Calculations on rhombohedral TiBiFe2O6 (space group R3) with CHGNet 0.3.0 (machine-learned potential) yield an elastic tensor component C44 of 29.47 GPa, a Voigt-Reuss-Hill Poisson ratio ν_VRH of 0.360, a polycrystalline longitudinal sound velocity of 4.963 km s⁻¹, an isotropic aggregate VS of 2.324 km s⁻¹ and a Debye temperature from elastic constants of 338.9 K. Calculations on LiNbO3-type MgTiO3 (space group R3c) with MACE-MPA-0 (machine-learned potential) yield an elastic tensor component C44 of 63.44 GPa, a Voigt-Reuss-Hill Poisson ratio ν_VRH of 0.290, a polycrystalline longitudinal sound velocity of 8.247 km s⁻¹, an isotropic aggregate VS of 4.486 km s⁻¹ and a Debye temperature from elastic constants of 678.4 K. Experiment gives MgTiO3 (R-3) a Debye temperature of 687 K (from elastic constants, from the density and sound velocities measured by Liebermann). Experiment gives MgTiO3 (ilmenite structure, R-3) a longitudinal speed of sound of 8.38 km/s (polycrystal) and a transverse speed of sound of 4.49 km/s (polycrystal). With PET-MAD-S 1.6 (machine-learned potential), we obtain for tetragonal InGa6YN8 (space group P-42m) an elastic tensor component C44 of 105.1 GPa. Calculations on rhombohedral Zr7NbC4 (space group R3m) with SevenNet-l3i5 (machine-learned potential) yield an elastic tensor component C44 of 38.27 GPa. Calculations on SrMgO2 (space group R-3m) (at 4 GPa) with PET-MAD-S 1.6 (machine-learned potential) yield an elastic tensor component C44 of 88.05 GPa. With GGA-PBE, we obtain for LuHg (space group Pm-3m) (on the lattice of LuAu) an elastic tensor component C44 of 58.65 GPa, an intraband plasma frequency ωp (isotropic average) of 5.138 eV, a ⟨ρλ⟩ (orientational average) of 11.69 10⁻¹⁶ Ω m², a Voigt-Reuss-Hill Poisson ratio ν_VRH of 0.351, a polycrystalline longitudinal sound velocity of 3.368 km s⁻¹ and an isotropic aggregate VS of 1.616 km s⁻¹. Calculations on cubic TaMnNiAl (space group F-43m) with GGA-PBE yield an elastic tensor component C44 of 110.1 GPa, a Voigt-Reuss-Hill Poisson ratio ν_VRH of 0.345, a polycrystalline longitudinal sound velocity of 5.390 km s⁻¹, an isotropic aggregate VS of 2.623 km s⁻¹ and a Debye temperature from elastic constants of 369.5 K. With GGA-PBE, we obtain for rocksalt HfN (space group Fm-3m) an elastic tensor component C44 of 114.6 GPa, a Voigt-Reuss-Hill Poisson ratio ν_VRH of 0.261, a polycrystalline longitudinal sound velocity of 5.938 km s⁻¹, an isotropic aggregate VS of 3.377 km s⁻¹ and a Debye temperature from elastic constants of 491.5 K. When it is measured, the C44 is 150 GPa (rock salt), the Poisson's ratio is 0.25 (cubic) and the Debye temperature is 421 K (B1, calorimetric, computed per mole of metal atoms, not per mole of all atoms, low-temperature specific heat). Calculations on Pb3GeSn2 (space group P3m1) with PET-MAD-S 1.6 (machine-learned potential) yield an elastic tensor component C44 of 14.02 GPa, a Voigt-Reuss-Hill Poisson ratio ν_VRH of 0.324, a polycrystalline longitudinal sound velocity of 2.899 km s⁻¹, an isotropic aggregate VS of 1.481 km s⁻¹ and a Debye temperature from elastic constants of 149.0 K. With MACE-MPA-0 (machine-learned potential), we obtain for tetragonal CaLiNiP2 (space group I-4m2) an elastic tensor component C44 of 59.97 GPa. With SevenNet-l3i5 (machine-learned potential), we obtain for trigonal TaNbCr2Al2C2 (space group P3m1) an elastic tensor component C44 of 70.71 GPa, a Voigt-Reuss-Hill Poisson ratio ν_VRH of 0.317, a polycrystalline longitudinal sound velocity of 5.941 km s⁻¹, an isotropic aggregate VS of 3.073 km s⁻¹ and a Debye temperature from elastic constants of 433.6 K. With PET-MAD-S 1.6 (machine-learned potential), we obtain for Ga3AlN3P (space group P3m1) an elastic tensor component C44 of 71.18 GPa. Calculations on tetragonal Pb2SnTiO6 (space group P4/mmm) with SevenNet-l3i5 (machine-learned potential) yield an elastic tensor component C44 of 81.38 GPa. With MACE-MPA-0 (machine-learned potential), we obtain for tetragonal KTlI2 (space group P4/mmm) an elastic tensor component C44 of 4.15 GPa, a Voigt-Reuss-Hill Poisson ratio ν_VRH of 0.297, a polycrystalline longitudinal sound velocity of 2.111 km s⁻¹, an isotropic aggregate VS of 1.134 km s⁻¹ and a Debye temperature from elastic constants of 110.0 K. With MACE-MPA-0 (machine-learned potential), we obtain for rhombohedral Sn2GeSiO6 (space group R3) an elastic tensor component C44 of 7.21 GPa and a Voigt-Reuss-Hill Poisson ratio ν_VRH of 0.284. With MACE-MPA-0 (machine-learned potential), we obtain for rhombohedral NaBiHf2O6 (space group R3) an elastic tensor component C44 of 69.52 GPa, a Voigt-Reuss-Hill Poisson ratio ν_VRH of 0.260, a polycrystalline longitudinal sound velocity of 5.058 km s⁻¹, an isotropic aggregate VS of 2.881 km s⁻¹ and a Debye temperature from elastic constants of 397.9 K. With PBE+D3(BJ), we obtain for CuGaO2 (space group P4mm) an elastic tensor component C44 of -7.34 GPa. With GGA-PBEsol, we obtain for tetragonal TaTe4 (space group P4/mcc) an elastic tensor component C44 of 7.15 GPa. With PET-OMat-S (machine-learned potential), we obtain for hexagonal TaP (space group P-6m2) an elastic tensor component C44 of 192.2 GPa, a Voigt-Reuss-Hill Poisson ratio ν_VRH of 0.238, a polycrystalline longitudinal sound velocity of 5.739 km s⁻¹, an isotropic aggregate VS of 3.365 km s⁻¹ and a Debye temperature from elastic constants of 441.3 K. Calculations on Th2SbO2I (space group P4mm) (on the lattice of Th2AsO2I) with MACE-MPA-0 (machine-learned potential) yield an elastic tensor component C44 of 81.98 GPa, a Voigt-Reuss-Hill Poisson ratio ν_VRH of 0.277, a polycrystalline longitudinal sound velocity of 4.557 km s⁻¹, an isotropic aggregate VS of 2.532 km s⁻¹ and a Debye temperature from elastic constants of 303.9 K. Calculations on tetragonal Ba2LaVO6 (space group I4/m) with PET-OMat-S (machine-learned potential) yield an elastic tensor component C44 of 16.65 GPa, a Voigt-Reuss-Hill Poisson ratio ν_VRH of 0.365, a polycrystalline longitudinal sound velocity of 5.362 km s⁻¹, an isotropic aggregate VS of 2.475 km s⁻¹ and a Debye temperature from elastic constants of 332.1 K. With PET-OMAD-S (machine-learned potential), we obtain for tetragonal ReRh (space group P4/mmm) an elastic tensor component C44 of 213.2 GPa, a Voigt-Reuss-Hill Poisson ratio ν_VRH of 0.262, a polycrystalline longitudinal sound velocity of 5.743 km s⁻¹, an isotropic aggregate VS of 3.260 km s⁻¹ and a Debye temperature from elastic constants of 448.4 K. With PET-OMAD-S (machine-learned potential), we obtain for tetragonal NbN (space group I4_1md) an elastic tensor component C44 of 167.9 GPa, a Voigt-Reuss-Hill Poisson ratio ν_VRH of 0.241, a polycrystalline longitudinal sound velocity of 8.057 km s⁻¹, an isotropic aggregate VS of 4.706 km s⁻¹ and a Debye temperature from elastic constants of 705.7 K. Experimentally, NbN (hexagonal epsilon-NbN, P63/mmc) has a Poisson's ratio of 0.272 (ceramic, 300 K, ultrasonic interferometry), a longitudinal speed of sound of 8.77 km/s (ceramic, 300 K, ultrasonic interferometry), a transverse speed of sound of 4.91 km/s (ceramic, 300 K, ultrasonic interferometry) and a Debye temperature of 738 K (ceramic, 300 K, from elastic constants, ultrasonic interferometry). With MACE-MPA-0 (machine-learned potential), we obtain for hexagonal Co6TaGeSi (space group P-6) an elastic tensor component C44 of 50.46 GPa.